Calculated properties

Ba3Fe4Zn2As4P2 in I4mm was studied in DFT-r2SCAN, where its maximum local magnetic moment equals 2.90 μ_B, its saturation magnetisation μ_0M_s equals 0.00 T, its unsigned degree of spin polarisation at E_F equals 0.00 % and its energetic preference for ferromagnetism over the lowest-lying alternative ordering equals -303.5 meV per magnetic atom.
V3MoO6 in R3 was studied in r2SCAN+U, where its maximum local magnetic moment equals 1.61 μ_B, its saturation magnetisation μ_0M_s equals 0.00 T and its energetic preference for ferromagnetism over the lowest-lying alternative ordering equals -64 meV per magnetic atom.
Within DFT-r2SCAN, Fe3Co in R-3m is found to have a maximum local magnetic moment of 2.80 μ_B, a saturation magnetisation μ_0M_s of 2.49 T, an unsigned degree of spin polarisation at E_F of 20 % and an energetic preference for ferromagnetism over the lowest-lying alternative ordering of 219 meV per magnetic atom. In experiments on Fe3Co (phase not stated), the saturation magnetisation is 2.504 T (298 K).
LaWO5 in P-1 was studied in r2SCAN+rVV10 (remark: the magnetic order is undecided), where its maximum local magnetic moment equals 0.53 μ_B, its saturation magnetisation μ_0M_s equals 0.06 T and its energetic preference for ferromagnetism over the lowest-lying alternative ordering equals 0.0 meV per magnetic atom.
AgSnF6 in P-1 was studied in DFT-r2SCAN, where its maximum local magnetic moment equals 0.62 μ_B, its saturation magnetisation μ_0M_s equals 0.00 T and its energetic preference for ferromagnetism over the lowest-lying alternative ordering equals -2 meV per magnetic atom.
Within r2SCAN+U, CaTiP2O6 in P2_1 (remark: the magnetic order is undecided) is found to have a maximum local magnetic moment of 0.75 μ_B, a saturation magnetisation μ_0M_s of 0.05 T and an energetic preference for ferromagnetism over the lowest-lying alternative ordering of -2 meV per magnetic atom.
Within DFT-r2SCAN, NiPd3Cu2 in P4/mmm (remark: the magnetic order is undecided) is found to have a maximum local magnetic moment of 1.11 μ_B.
Within DFT-r2SCAN, EuCo2C2 in I4/mmm is found to have a maximum local magnetic moment of 6.70 μ_B, a saturation magnetisation μ_0M_s of 1.34 T, an unsigned degree of spin polarisation at E_F of 30 % and an energetic preference for ferromagnetism over the lowest-lying alternative ordering of 10 meV per magnetic atom.
Within r2SCAN+U, Li3Ni2Fe3O8 in P4332 is found to have a maximum local magnetic moment of 3.98 μ_B, a saturation magnetisation μ_0M_s of 1.21 T and an energetic preference for ferromagnetism over the lowest-lying alternative ordering of -59 meV per magnetic atom.
Within DFT-r2SCAN, FeAs in P6_3/mmc is found to have a maximum local magnetic moment of 2.49 μ_B, a saturation magnetisation μ_0M_s of 0.00 T, an unsigned degree of spin polarisation at E_F of 0.00 % and an energetic preference for ferromagnetism over the lowest-lying alternative ordering of -68.8 meV per magnetic atom. When FeAs (orthorhombic MnP-type, Pnma) is measured, the ordered moment is 0.5 μB (powder, for Fe, 12 K, neutron diffraction).
Within DFT-r2SCAN, MnAlSi2 in Cmcm (remark: the magnetic order is undecided) is found to have a maximum local magnetic moment of 2.68 μ_B, a saturation magnetisation μ_0M_s of 0.49 T, an unsigned degree of spin polarisation at E_F of 26 % and an energetic preference for ferromagnetism over the lowest-lying alternative ordering of 1 meV per magnetic atom.
VMoCoAgZnSi in P1 was studied in DFT-r2SCAN, where its maximum local magnetic moment equals 1.39 μ_B and its energetic preference for ferromagnetism over the lowest-lying alternative ordering equals -7 meV per magnetic atom.
Within DFT-r2SCAN, AgScF6 in Fm-3m is found to have a maximum local magnetic moment of 1.03 μ_B, a saturation magnetisation μ_0M_s of 0.00 T and an energetic preference for ferromagnetism over the lowest-lying alternative ordering of -29 meV per magnetic atom.
CaV4CoInSi in Cmcm was studied in DFT-r2SCAN (remark: the magnetic order is undecided), where its maximum local magnetic moment equals 1.68 μ_B, its saturation magnetisation μ_0M_s equals 0.03 T and its unsigned degree of spin polarisation at E_F equals 3 %.
MnCoGe2 in P2_1/m was studied in DFT-r2SCAN (remark: the magnetic order is undecided), where its maximum local magnetic moment equals 3.58 μ_B, its saturation magnetisation μ_0M_s equals 0.77 T, its unsigned degree of spin polarisation at E_F equals 54 % and its energetic preference for ferromagnetism over the lowest-lying alternative ordering equals 0.0 meV per magnetic atom.
Within DFT-r2SCAN, cubic perovskite SrCrO3 in Pm-3m is found to have a maximum local magnetic moment of 1.59 μ_B, a saturation magnetisation μ_0M_s of 0.00 T, an unsigned degree of spin polarisation at E_F of 0.00 % and an energetic preference for ferromagnetism over the lowest-lying alternative ordering of -79 meV per magnetic atom. Measurements on SrCrO3 (tetragonal perovskite, P4/mmm) find an ordered moment of 0.8 μB (for Cr, minority tetragonal phase).